Calculated properties

r2SCAN predicts that NaOSbSr2 (Cmcm) has an enthalpy of formation of -1.76 eV/atom.
r2SCAN+rVV10 predicts that YZn3 (Pnma) has an enthalpy of formation of -0.41 eV/atom. When it is measured, the formation enthalpy is -158.2 kJ/mol (powder, 298 K, zinc vapour pressure by dew point).
r2SCAN gives In3Mg (Pm-3m) an enthalpy of formation of -0.07 eV/atom.
r2SCAN gives Sc2TcPd (P4/mmm) an enthalpy of formation of -0.58 eV/atom.